DFT results

Formula, Symmetry, System, Theory, Average volume per atom [Å³/atom], lab value
cubic KBiTi2O6, Fm-3m, -, PBE+SOC, 12.1, -
hexagonal TaCr2, P63/mmc, at 20 GPa, r2SCAN, 12.8, TaCr2 (P63/mmc) at ambient pressure: volume 14.11 Å³/atom (diffraction)
rock-salt PbTe, Fm-3m, -, PBEsol, 33.3, volume 33.90 Å³/atom (diffraction)
InAl2N3, P3m1, -, PBEsol, 12.1, -
cubic aluminum nitride, F-43m, -0.75% uniaxial strain along [111], PBEsol+D3(BJ), 10.3, unstrained AlN (P63mc): volume 10.43 Å³/atom (diffraction)
tetragonal Sn2ZrHfO6, P4/mmm, -, PBE, 14.4, -
HgBe3S3Se, P3m1, -, PET-OMat-S (machine-learned potential), 17.6, -
trigonal Ga3P2As, P3m1, -, revPBE+D3(BJ), 21.2, -
rutile VO2, P42/mnm, -, PBE, 10.0, volume 9.77 Å³/atom (diffraction)
orthorhombic ScPdZn, Cmcm, -, PET-OMat-S (machine-learned potential), 17.5, -
Fe8CuNi3, P-3m1, -, SevenNet-0 (machine-learned potential), 11.6, -
monoclinic SnIn, C2/m, -, PBE+D3(BJ), 26.4, -